Computed values

Cs2NaInI4 (space group P2/m) by r2SCAN => effective mass of electrons 0.57 m_e
LaRu3B2 (space group P6/mmm) by HSE06 => near-Fermi-level density of states (DOS, window half-width ≈ 0.2 eV) 0.511 states/eV per atom
Zr3TaC2N2 (space group R-3m), +1.5% biaxial strain in the (0001) plane by PET-OMat-S (machine-learned potential) => wavenumber of the lowest-lying optical phonon at the Brillouin zone centre (negative if imaginary) 103.2 1/cm
PbSi3CGe3 (space group Amm2), +1.5% biaxial strain in the (010) plane by r2SCAN => maximum first-shell Si–neighbour separation r_max 2.164 angstrom, perpendicular strain ε_⊥ along the (010) normal -1.181 %
Sr3BaS4 (space group P4/mmm) by r2SCAN (remark: doubtful) => effective mass of electrons 0.44 m_e
TaZr2S5Se (space group P3m1) by rVV10 => wavenumber of the lowest-lying optical phonon at the Brillouin zone centre (negative if imaginary) 18.24 1/cm
Pb2SnSe2Te (space group P-3m1), +4.5% biaxial strain in the (10-10) plane by PBEsol => wavenumber of the lowest-lying optical phonon at the Brillouin zone centre (negative if imaginary) -51.38 1/cm
CrFeCoPb (space group F-43m) by r2SCAN (remark: doubtful: the cells may be in different spin or electronic states, so their differences needn't come from the stated change) => near-Fermi-level density of states (DOS, window half-width ≈ 0.2 eV) 1.274 states/eV per atom, ⟨v_F⟩ 1.722 10⁵ m/s, spin polarisation near the Fermi level -37.58 %, maximum spin magnetic moment on a single atom 2.261 μB
YCo2Ge2 (space group I4/mmm), +3% biaxial strain in the (001) plane, other dimensions held by LDA => near-Fermi-level density of states (DOS, window half-width ≈ 0.2 eV) 0.873 states/eV per atom, strain energy 25.87 meV per atom, mean in-plane stress (negative in compression) 8.518 GPa
rock-salt LiBr by PBEsol => atomic volume 20 Å³/atom [measured: volume 20.81 Å³/atom (diffraction)]
Al3Ga5C2O8 (space group P1) by r2SCAN (remark: doubtful) => hole eff. mass (directional harmonic avg.) 6.740 m_e
TiTaN (space group P4/nmm) by r2SCAN => near-Fermi-level density of states (DOS, window half-width ≈ 0.2 eV) 0.421 states/eV per atom, Drude ħω_p (rms average over x, y and z) 3.679 eV, in-plane Drude plasma frequency 4.087 eV, direction-averaged ρλ 16.74 10⁻¹⁶ Ω m², ab-plane ρ × λ 14.07 10⁻¹⁶ Ω m², out-of-plane (c-axis) ρλ product 26.96 10⁻¹⁶ Ω m²